When FePd$_{10}$Al [#156] is calculated with r2SCAN meta-GGA, the magnetic moment is 0.46 Bohr magnetons per atom. We ran HSEsol on K$_3$CuS$_2$ [#132] and found that its E$_{form}$ is -0.94 eV atom⁻¹. We ran r2SCAN meta-GGA on Li$_2$Zr$_2$CN$_2$ [#166] and found that its magnetic moment is 0.00 Bohr magnetons per atom. When defect chalcopyrite zinc indium telluride is calculated with rev-vdW-DF2, the E$_{form}$ is -0.33 eV atom⁻¹. We ran DFT (PBE) on Hg$_2$AsCl$_2$ [#12] and found that its atomic volume is 27.6 Å3/atom. In experiments on Hg2AsCl2 (C2/m), the volume is 25.18 Å³/atom (diffraction). When Hf(TeO3)2 [P21/c] is calculated with DFT (PBE), the mass per unit volume is 5.10 g/cc and the cohesion energy is 5.15 eV atom⁻¹. When CsLiPb$_2$ [#227] is calculated with HSE06 hybrid DFT, the theoretical smallest direct gap is 0.68 eV. When Li$_2$PtSn [#216] is calculated with r2SCAN meta-GGA, the filled d-band upper edge position is -1.87 eV. When CoPdF$_6$ [#148] is calculated with r2SCAN meta-GGA, the E$_{form}$ is -1.82 eV atom⁻¹. When Rb$_4$Fe$_3$Cl$_{12}$ [#139] is calculated with r2SCAN+U+rVV10, the magnetic moment is 0.00 Bohr magnetons per atom. When thulium(III) sulfide [#62] is calculated with HSE06 hybrid DFT (remark: 4f levels left out), the theoretical bandgap is 1.40 eV. As measured, Tm2S3 (cubic) has a band gap of 2.43 eV. We ran r2SCAN meta-GGA on RhO(OH) [Pmn21] and found that its mass per unit volume is 6.83 g/cc and its cohesion energy is 4.39 eV atom⁻¹.